First-principles data

Compound  Space group  Method  Theoretical band gap E_g [eV]  lab value
CuSrSeF  P4/nmm  hybrid DFT (HSE06)  2.49  CuSrSeF (P4/nmm): band gap = 2.8 eV (film, UV-vis-NIR optical transmission)
Th3P4-type Th3As4  -  hybrid DFT (HSE06)  0.61  band gap = 0.39 eV (experimental value quoted from Schoenes et al.)
KAuI4O12  P1  DD-r2SCANH with spin-orbit coupling  4.55  -
CaRbAs  P-6m2  hybrid DFT (HSE06)  0.72  -